compound & space group & system & method & remark & result & measured \\
\hline
rhombohedral Sn2AsI & R-3m, #166 & - & PET-OMAD-S (machine-learned potential) & - & volume per atom 29.5 Å³/atom & - \\
Mg2Hf4CN & P-3m1 & on the lattice of Mg2Ti4CN & HSE12s & - & calculated E_gap 0.00 eV & - \\
Heusler ZrPd2In & - & - & PET-OMAD-S (machine-learned potential) & - & volume per atom 17.4 Å³/atom & - \\
trigonal ScInPbBr6 & P312, #149 & - & PET-OMat-S (machine-learned potential) & without LO-TO splitting & ω_max(Γ) 214 cm-1 & - \\
In2Si2O7 & C2/m & -0.8% uniaxial strain along [010] & r²SCAN & - & volume per atom 12.0 Å³/atom & unstrained In2Si2O7 (C2/m): volume 11.89 Å³/atom (300 K, diffraction) \\
tetragonal BaAg2SiSe4 & I-42m, #121 & - & HSE & - & formation enthalpy -0.93 eV per atom & - \\
rhombohedral ordered InAs0.8Sb0.2 & R3m, #160 & - & WC & - & formation enthalpy -0.17 eV per atom & - \\
ZrSe2Br2 & C2/m & -1.2% biaxial strain in the (001) plane & MACE-MPA-0+D3(BJ) (machine-learned potential) & - & volume per atom 26.9 Å³/atom & - \\
CaNb2Ir2 & I4/mmm & - & HISS & without LO-TO splitting & ω_max(Γ) 261 cm-1 & - \\
hexagonal CdHOBr & P63mc, #186 & +4.5% equibiaxial strain in (0001), other strain components zero & AM05 & - & average high-frequency dielectric constant 4.089; static refractive index n(0) averaged over directions 2.022; extraordinary minus ordinary refractive index -0.130 & - \\
monoclinic LiO8 & C2, #5 & biaxial ε∥ = -2.4%, (001) plane & GGA-PBEsol & - & density of states N(E) averaged over approximately EF ± 0.2 eV 0.243 states/eV per atom; energy relative to the unstrained structure 3.528 meV/atom; mean in-plane normal stress in the tension-positive convention -2.556 GPa & - \\
orthorhombic Ti3HfC2N2 & Cmmm, #65 & - & GGA-PBEsol & - & formation enthalpy -1.42 eV per atom & - \\